formula & space group & functional & cell volume per atom [Å3/atom] & lab value \\
\hline
Ta3SbS10 & Pm, monoclinic & DFT (PBE) & 27.7 & - \\
Ba3Pb3Ta4S16 & C2/m & DFT (PBE) & 29.2 & - \\
TaAl & Cmmm, orthorhombic & DFT (PBEsol) & 16.4 & - \\
Hf & Fm-3m, cubic & rSCAN & 22.3 & Hf (P63/mmc): volume 22.38 Å³/atom (diffraction) \\